Simulation summary

crystal, space group, system, experiment, theory, result
Sn in Al28Ga20N48, -, -, -, "VASP (PBEsol, Makov-Payne)", energy depth of the (+/−) defect level -0.159 eV; effective correlation energy U 0.409 eV; vertical (optical) ionisation energy 1.09 eV
Ba4Ta2O9, P-6, -, -, r²SCAN, D_calc 6.54 g cm⁻³; energy relative to the most stable decomposition products 25 meV per atom; cohesive energy (E_coh) 6.49 eV atom⁻¹
Cu2Zn2O3, C2, -, -, r²SCAN, ΔEf -0.98 eV atom⁻¹
UAu4Zn2, I4/mmm, -, -, r²SCAN, ΔEf -0.38 eV atom⁻¹
Ca2MgH6, Fm-3m, -, -, r²SCAN, computed direct band gap 1.87 eV
Bi2MnO6, P312, -, -, r²SCAN+U, maximum magnetic moment on an individual atom 2.63 μB; volume magnetization μ0M 0.00 T; energetic preference for ferromagnetism over the lowest-lying alternative ordering -12 meV per magnetic atom
Y2PdAg, Fm-3m, (110) surface, -, RPBE, DFT (RPBE) adsorption energy for O* -2.37 eV
Li2TiMoO6, Pnn2, -, -, HSE06, computed direct band gap 3.19 eV
PrFeSi2, P2_1/m, (111) surface, -, r²SCAN, work function φ 3.77 eV
HfNF, Pmmn, -, -, r²SCAN, average volume per atom 13.3 Å³ per atom
CH3|Si2|Br at +2% strain with 25×10¹² electrons per cm², -, -, -, "VASP (PBE, rigid bands)", Stark-effect gap shift ΔEg -39 meV; gate bias 3.69 V; t_CET 1.63 nm
IrBe, Cmcm, -, -, PBE, ΔEf -0.47 eV atom⁻¹
"Al2O3: α-Al2O3 with 1 C and 2 H added, structure 6465e3", -, -, -, our DFT code (PBEsol), energy difference ΔE with respect to the starting configuration -6.99 eV
"SnS:Na ([Na] = 10^18.41 cm⁻³, growth temperature 500 °C, anion share 1)", -, -, -, VASP (PBEsol with hybrid band edges), log10 of the hole concentration in cm⁻³ 19.31; log10 of the compensating charge density in cm⁻³ 12.4; chemical potential excess over saturation -0.469 eV
LiIr3, Imm2, -, -, PBE, magnetic moment per atom 0.00 μB/atom
La2ThTe3, I4/mmm, (001) surface, -, r²SCAN+rVV10, work function φ 3.13 eV
MoSiB, Cmcm, -, -, PBE, average volume per atom 11.1 Å³ per atom
Sc2HfO4I2, P-3m1, -, -, r²SCAN+D4, computed direct band gap 2.46 eV
"MoS2: monolayer MoS2 with 1 Mo and 2 S removed, structure e1d464", -, -, -, our DFT code (PBEsol), energy difference ΔE with respect to the starting configuration -1.01 eV
Ni2Pu3B2N3, I4/mmm, -, -, r²SCAN, ΔEf -1.15 eV atom⁻¹
CsSbO2, C2/c, -, -, r²SCAN+rVV10, magnetic moment per atom 0.00 μB/atom
LuPdAu2, P4/mmm, -, -, PBEsol, ΔEf -0.69 eV atom⁻¹
Dy3Ni19B10, C2/m, -, -, r²SCAN, average volume per atom 10.1 Å³ per atom
impurity atom of germanium in the Al18Ga30N48 lattice, -, -, -, "VASP (PBEsol, Makov-Payne)", energy depth of the (+/−) defect level -0.801 eV; effective correlation energy U 1.68 eV
Th3As4, I-43d, -, band gap = 0.43 eV (experimental value quoted from the Gmelin handbook), r²SCAN, computed direct band gap 0.63 eV
HfPd2Zn, I4/mmm, -, -, r²SCAN, average volume per atom 15.8 Å³ per atom
LuNiIn, P-62m, -, -, r²SCAN, D_calc 10.16 g cm⁻³; energy relative to the most stable decomposition products 6 meV per atom; cohesive energy (E_coh) 4.32 eV atom⁻¹; Fermi-level density of states 0.74 per eV per atom
Ca3Sb2, Pnma, -, -, r²SCAN, average volume per atom 32.5 Å³ per atom
YBi2TcO8, C2/m, -, -, G0W0@r²SCAN, quasi-particle gap from single-shot GW 3.50 eV
In2ZrBr6, P4/mnc, -, -, vdW-DF-cx, average volume per atom 31.0 Å³ per atom
ZrPSe, P4/nmm, -, -, r²SCAN+rVV10, ΔEf -1.33 eV atom⁻¹
Pb6HBr13, C2/m, -, -, r²SCAN+rVV10, D_calc 6.44 g cm⁻³; cohesive energy (E_coh) 2.97 eV atom⁻¹